First-principles data

CaNiBN in P4/nmm was studied in r²SCAN, where its cell volume per atom equals 11.7 Å³/atom. Within r²SCAN, monoclinic CsPdSn in P2$_{1}$/m is found to have a cell volume per atom of 34.4 Å³/atom. BaMg2F6 in P4/mmm was studied in r²SCAN+rVV10, where its cell volume per atom equals 14.1 Å³/atom. Cs3PdH3 in P4/mmm was studied in r²SCAN, where its cell volume per atom equals 28.9 Å³/atom. monoclinic SrGeS$_{2}$ in P2$_{1}$/c was studied in r²SCAN+rVV10, where its cell volume per atom equals 24.3 Å³/atom. YIr2BeSi in I4mm was studied in PBEsol, where its cell volume per atom equals 15.4 Å³/atom. orthorhombic K$_{2}$PtP$_{2}$ in Cmcm was studied in r²SCAN, where its cell volume per atom equals 26.4 Å³/atom. tetragonal NaZnP in P4/nmm was studied in r²SCAN+rVV10, where its cell volume per atom equals 18.3 Å³/atom. Within r²SCAN, CsSrH3 in Pm-3m is found to have a cell volume per atom of 23.0 Å³/atom. cubic PbTe in Pm-3m was studied in r²SCAN+rVV10, where its cell volume per atom equals 31.1 Å³/atom. Experiment gives PbTe (Fm-3m) a volume of 29.18 Å³/atom (diffraction). tetragonal AgPbSeF in P4/nmm was studied in r²SCAN+rVV10, where its cell volume per atom equals 19.9 Å³/atom. hexagonal NaNbO$_{2}$ in P6$_{3}$/mmc was studied in HSE06, where its cell volume per atom equals 10.8 Å³/atom. When NaNbO2 (P63/mmc) is measured, the volume is 11.01 Å³/atom (diffraction). rhombohedral AgGeBr$_{3}$ in R3c was studied in r²SCAN+rVV10, where its cell volume per atom equals 29.4 Å³/atom. trigonal Sc$_{2}$Ga$_{3}$N$_{5}$ in P3m1 was studied in r²SCAN, where its cell volume per atom equals 11.6 Å³/atom. tetragonal SrTlIn$_{3}$ in I4mm was studied in r²SCAN, where its cell volume per atom equals 30.0 Å³/atom. monoclinic LiGe$_{2}$Br$_{5}$ in C2/c was studied in r²SCAN+rVV10, where its cell volume per atom equals 27.0 Å³/atom. orthorhombic BaSn$_{2}$Te$_{2}$S in Pmn2$_{1}$ was studied in r²SCAN, where its cell volume per atom equals 33.2 Å³/atom. Within r²SCAN+rVV10, trigonal BiTeI in P-3m1 is found to have a cell volume per atom of 38.4 Å³/atom. orthorhombic Cs$_{2}$(N$_{3}$)(OH) in Pnma was studied in r²SCAN, where its cell volume per atom equals 20.6 Å³/atom. Within r²SCAN, orthorhombic CsYZnTe$_{3}$ in Cmcm is found to have a cell volume per atom of 36.9 Å³/atom. In the lab, it shows a volume of 35.46 Å³/atom (153 K, diffraction). Within r²SCAN, hexagonal V$_{5}$P$_{3}$ in P6$_{3}$/mcm is found to have a cell volume per atom of 12.4 Å³/atom. trigonal Rb$_{2}$GeF$_{6}$ was studied in HSE06, where its cell volume per atom equals 16.4 Å³/atom. When it is measured, the volume is 15.61 Å³/atom (diffraction). GdMn2H6 in F-43m was studied in r²SCAN, where its cell volume per atom equals 8.3 Å³/atom. KYSb4O12 in P-31m was studied in r²SCAN, where its cell volume per atom equals 14.5 Å³/atom. Within r²SCAN, monoclinic Ag3AsBr6 in C2/m, monoclinic is found to have a cell volume per atom of 27.1 Å³/atom. Within r²SCAN+D4, CuHgSBr in Pmma is found to have a cell volume per atom of 23.6 Å³/atom. Experimentally, it has a volume of 23.77 Å³/atom (diffraction). Within r²SCAN+rVV10, rhombohedral NaGeCl$_{3}$ in R3c is found to have a cell volume per atom of 25.6 Å³/atom. Within rev-vdW-DF2, tetragonal Cu$_{2}$WSe$_{4}$ in I-42m is found to have a cell volume per atom of 23.7 Å³/atom. triclinic Zr$_{11}$NbSbTe$_{3}$ in P1 was studied in r²SCAN, where its cell volume per atom equals 22.7 Å³/atom. W2Te3O15 in P2/c was studied in r²SCAN, where its cell volume per atom equals 12.0 Å³/atom. orthorhombic InOI in Pca2$_{1}$ was studied in vdW-DF3-opt2, where its cell volume per atom equals 27.7 Å³/atom. Within r²SCAN, monoclinic NaMo$_{2}$SbO$_{8}$ in C2 is found to have a cell volume per atom of 13.7 Å³/atom.